DFT results

HfZr3S8 (space group P1), -1.6% uniaxial strain along [100] by PBE → volume 20.6 Å³/atom
Cd1 Mg2 O4 Zn1 (space group P4/mmm) by LDA → volume 10.3 Å³/atom
rhombohedral Sb by PBEsol → volume 29.8 Å³/atom; vs expt.: volume = 29.99 Å³/atom (78 K, diffraction)
anti-NiAs-type NbN by MACE-MPA-0 (machine-learned potential) → volume 10.9 Å³/atom; vs expt.: volume = 10.55 Å³/atom (diffraction)
Au2AgSn (space group Amm2) by r²SCAN → volume 19.1 Å³/atom
Cr3 Li2 Nb1 O8 (space group R-3m) by MACE-MPA-0 (machine-learned potential) (remark: not the ground state) → volume 11.0 Å³/atom
wurtzite BeO (space group P63mc), +2% uniaxial strain along [11-20] by Tersoff (force field) → volume 7.5 Å³/atom; vs expt.: unstrained BeO (P63mc): volume = 6.90 Å³/atom (diffraction)
BaSrRu2O6 (space group Amm2) by PBEsol → volume 12.4 Å³/atom
Au1 Mn2 Ni1 Sb2 (space group P-62m) by PET-OMat-S (machine-learned potential) → volume 18.7 Å³/atom
MoZr2N3 (space group P-3m1) by optB88-vdW → volume 11.6 Å³/atom
Nb1 Se1 Te1 (space group P3m1), +2.25% biaxial strain in the (0001) plane by PBE+D3(BJ) → volume 23.5 Å³/atom
V2Zr2C3N (space group R-3m) by PBEsol → volume 10.6 Å³/atom
Nb5Ge3 (space group I4/mcm), -1% biaxial strain in the (001) plane by r²SCAN → volume 16.6 Å³/atom
cubic Rb2SnI6 by PET-MAD-S 1.6 (machine-learned potential) → volume 43.4 Å³/atom; vs expt.: volume = 43.36 Å³/atom (diffraction)
As1 Mg1 Na1 (space group P4/nmm), at 1 GPa by PBE → volume 23.1 Å³/atom; vs expt.: As1 Mg1 Na1 (P4/nmm) at ambient pressure: volume = 23.26 Å³/atom (diffraction)
Ta3Al5 (space group Pmmm), +2% biaxial strain in the (001) plane by PET-OMat-S (machine-learned potential) → volume 16.7 Å³/atom